NiMg₄O₅(100) in C2/m, no. 12, 17.1 Å slab
functional: vdW-DF-cx
largest spin moment on one atom: 1.535 μB

VB3 in C2/m, (001) surface, 5.5 Å film
functional: LDA
density of states within about 0.2 eV of the Fermi level: 0.167 states/eV per atom

CuMoTi(100) in P4/nmm, no. 129, 7.8 Å slab
functional: OFR2
density of states within about 0.2 eV of the Fermi level: 0.978 states/eV per atom

NiThSi(100) in I4₁md, no. 109, 8.1 Å slab
functional: MS-PBEl
density of states within about 0.2 eV of the Fermi level: 0.785 states/eV per atom

MnMg₃O₄(100) in I4/mmm, no. 139, 10.6 Å slab
functional: r²SCAN+rVV10
remark: not the ground state
net moment: 0.62 μB per atom

Sn₄Au₂PdCo(010) in C2/m, no. 12, 8.3 Å slab
functional: r²SCAN
mean distance to the nearest neighbour: 2.596 Å
distance between the film's outermost nuclei: 6.301 Å
shortest distance between two atoms: 2.503 Å

MnPt2Zn8 in Immm, (001) surface, 10.5 Å film
functional: SOGGA
remark: not the ground state
density of states within about 0.2 eV of the Fermi level: 0.448 states/eV per atom
largest spin moment on one atom: 3.219 μB

BiLaO₄(001) in C2/c, no. 15, 8.3 Å slab
functional: r²SCAN
ionization potential: 5.94 eV

zircon-type VScO₄ in I4₁/amd, no. 141, phosphorus incorporated on the vanadium sublattice (P_V), 1 out of 6
functional: HSE06
lattice constant a: 6.750 Å
lattice constant c: 6.046 Å
mean distance from the doped site to its 4 nearest neighbours: 1.543 Å
change in volume per atom: -1.578 %

Pb₃Se₂Te(110) in P2/m, no. 10, 7.6 Å slab
functional: HSEsol
theoretical smallest direct gap: 1.303 eV

Ba2LaRuO6 in R-3, Nb substituting for Ba, 1 in 8
functional: PBEsol
remark: not the ground state
theoretical gap between filled and empty levels: 0.000 eV

CaMnFeGe2 in I-4m2, (100) surface, 5.8 Å film
functional: r²SCAN
remark: doubtful: it includes the strain energy of another functional's geometry
surface energy: 1.35 J/m²

Cd₂MgSSe₂ in Imm2, no. 44
functional: r²SCAN
mean electron mass: 0.17 electron masses

dehydroxylated pyrophyllite (Al₂Si₄O₁₁) in P1̄, no. 2
functional: MACE-MPA-0+D3(BJ) (machine-learned potential)
volume: 13.2 Å³ per atom
lab value: volume 13.06 Å³/atom (diffraction)

La₃Ba₃As₂PSe₃ in Cm, no. 8
functional: HSE06
elastic Debye temperature: 252.2 K

YRu2Ga2B in P4/mmm, Co substituting for Ru, 1 in 8
functional: r²SCAN
lattice constant a: 4.123 Å
lattice constant c: 5.434 Å
mean distance from the doped site to its 2 nearest neighbours: 2.010 Å
change in volume per atom: -1.267 %

CdSnSe₂(110) in P4/mmm, no. 123, 5.8 Å slab
functional: PBEsol
mean distance to the nearest neighbour: 2.724 Å
distance between the film's outermost nuclei: 3.128 Å
shortest distance between two atoms: 2.704 Å

YRu2GeSi in I4mm
functional: optB88-vdW
density of states within about 0.2 eV of the Fermi level: 0.500 states/eV per atom

NbVO5 in Pnma, Ir substituting for Nb, 1 in 4
functional: optB88-vdW
remark: doubtful: it includes the strain energy of another functional's geometry
substitution energy: 8.03 eV

Rh₂HfLa(110) in P4/mmm, no. 123, 4.6 Å slab
functional: HSEsol
remark: doubtful
density of states within about 0.2 eV of the Fermi level: 0.547 states/eV per atom

PdYAs(100) in Pnma, no. 62, 10.4 Å slab
functional: PBEsol
surface energy: 1.55 J/m²

ordered Ba₀.₅Ca₀.₅AgAs in P3̄m1, no. 164, zinc incorporated on the silver sublattice (Zn_Ag), Zn doping level: 5.56%
functional: r²SCAN
lattice constant a: 4.543 Å
lattice constant c: 8.342 Å
mean distance from the doped site to its 3 nearest neighbours: 2.502 Å
change in volume per atom: -0.008 %

ordered Mg₀.₁₂₅Cd₀.₁₂₅Zn₀.₇₅S in P4̄2m, no. 111, indium incorporated on the zinc sublattice (In_Zn) (site 1 of 3), 1 out of 12
functional: MACE-MPA-0+D3(BJ) (machine-learned potential)
substitution energy: 0.67 eV

Mn2Ge in P63/mmc, Ga substituting for Ge, 1 in 12
functional: HSE12s
density of states within about 0.4 eV of the Fermi level: 0.398 states/eV per atom
spin polarisation near the Fermi level: -49.78 %
net spin moment of the cell: 84.04 μB
largest spin moment on one atom: 3.751 μB

La2OS2 in Ibam, N substituting for O, 1 in 6
functional: PBEsol
theoretical widest gap near the Fermi level: 0.581 eV
theoretical gap between filled and empty levels: 0.000 eV

ZrHfCN(100) in I4̄m2, no. 119, 11.5 Å slab
functional: r²SCAN
mean distance to the nearest neighbour: 2.217 Å
distance between the film's outermost nuclei: 9.357 Å
shortest distance between two atoms: 2.118 Å

high-temperature BaGeO₃
functional: r²SCAN
lattice constant a: 4.618 Å
lattice constant b: 5.739 Å
lattice constant c: 12.88 Å
density: 5.019 g/cm³
mean distance to the nearest neighbour: 1.926 Å
mean distance from Ge to its 4 nearest neighbours: 1.769 Å
lab value: BaGeO3 (hexagonal): density 4.73 g/cm³

Sc₂SiSe(001) in Cmcm, no. 63, 5.6 Å slab
functional: HSE06
remark: doubtful: it includes the strain energy of another functional's geometry
surface energy: 1.29 J/m²

Ti₃Si₅C₈ in P3m1, no. 156, phosphorus incorporated on the silicon sublattice (P_Si) (site 1 of 5), P doping level: 5%
functional: BEEF-vdW
remark: doubtful
net spin moment of the cell: 0.988 μB

RuVBaO₆(112̄0) in P312, no. 149, 7.7 Å slab
functional: r²SCAN
remark: not the ground state
ionization potential: 5.36 eV

NpOS in P4/nmm, (100) surface, 7.5 Å film
functional: r²SCAN
largest spin moment on one atom: 3.132 μB

Al₂₇Ir₈Ta in Cm, no. 8, near pair
functional: HSEsol
density of states within about 0.4 eV of the Fermi level: 0.122 states/eV per atom